Simulation summary

HSE06 hybrid DFT run on Al2GaInSb4 (P3m1) finished: theoretical bandgap = 0.51 eV
MACE-MPA-0 (machine-learned potential) run on AlLaPAs (P3m1) finished: E_form = -0.56 eV atom⁻¹
PBE+D3(BJ) run on MoSeTe (P63mc), ε_biax = -0.8% in the (0001) plane (remark: without LO-TO splitting) finished: top zone-centre optical mode = 324 cm⁻¹
GGA-PBE run on AlGaIn3Sb5 (P1), ordered, space group Cm, 42% unlike pairs finished: cell volume per atom = 33.9 Å³ per atom
r2SCANh run on VTa3O10 (Pm) finished: theoretical lowest direct band-gap energy E_dir = 2.696 eV
GGA-PBE run on V2Ti2Si3Ge (Pmm2) finished: cell volume per atom = 14.3 Å³ per atom
GGA-PBEsol run on cinnabar-type HgTe (remark: without LO-TO splitting) finished: top zone-centre optical mode = 165 cm⁻¹ [experiment: HgTe (zinc blende, F-43m): highest zone-centre phonon 116 cm⁻¹ (film, 1.5 K, resonant Raman scattering)]
rev-vdW-DF2 run on GeSc2Te4 (I-4m2) (remark: doubtful: it includes the strain energy of another functional's geometry) finished: E_form = -0.83 eV atom⁻¹
HSE06@PBE run on CsGeI2Br (Pmm2) finished: theoretical bandgap = 2.01 eV
GGA-PBEsol run on ScInSe2Te, sheet (remark: doubtful) finished: ionization energy = 5.61 eV
GGA-PBEsol run on CdZn3O4 (Cm), +3.6% biaxial strain in the (001) plane finished: strain energy Es = 12.79 meV atom⁻¹, average in-plane stress (σxx + σyy)/2 (tensile > 0) = 4.760 GPa
RPBE run on In5P4Sb (I-4) (remark: doubtful: it includes the strain energy of another functional's geometry) finished: E_form = -0.18 eV atom⁻¹